DFT results

RbCrSe2 (R-3m), on the lattice of CsCrSe2
functional: r²SCAN
maximum local spin moment: 2.995 Bohr magnetons

tetragonal USiS (P4/nmm), (001) plane strained biaxially by +2.4%
functional: HISS
maximum local spin moment: 1.866 Bohr magnetons

double perovskite Ba2MnMoO6 (Fm-3m)
functional: WC
maximum local spin moment: 3.989 Bohr magnetons
measured: ordered moment = 3.87 μB (for Mn, in a non-collinear model, at 1.5 K, by neutron diffraction, on a powder)

PbMoF6 (I4/m)
functional: HSE06
maximum local spin moment: 1.742 Bohr magnetons

orthorhombic MnMoAs2 (Pmn2_1), spiral order, spins rotating in 90° steps
functional: LDA
maximum local spin moment: 1.884 Bohr magnetons
energy relative to the ferromagnetically initialized state: 119.3 meV per Mn atom

rhombohedral CoB2SnO6 (R-3)
functional: HLE16
maximum local spin moment: 2.655 Bohr magnetons

cubic Ni2SiO4 (nickel orthosilicate) (Fd-3m)
functional: r2SCANh
maximum local spin moment: 1.705 Bohr magnetons
measured: Ni2SiO4 (Pnma): ordered moment = 2.08 μB (for Ni, 2 K, neutron powder diffraction)

monoclinic FeOCl (iron oxychloride) (P2/c)
functional: HSE06
maximum local spin moment: 4.121 Bohr magnetons